Computed values

InBiSnS (R3m)
functional: r2SCAN
calculated band gap: 0.00 eV

InAl3PAs3 (Pmm2), at 4 GPa
functional: LDA
calculated band gap: 1.05 eV

monoclinic Ga2S3, +2.4% biaxial strain parallel to (001), zero out-of-plane strain
functional: AM05
calculated band gap: 1.78 eV
experiment: unstrained Ga2S3 (monoclinic, Cc): band gap = 3.05 eV (single crystal, 300 K, thermoreflectance)

CsSbCl6 (R-3)
functional: RS-DDH
calculated band gap: 4.79 eV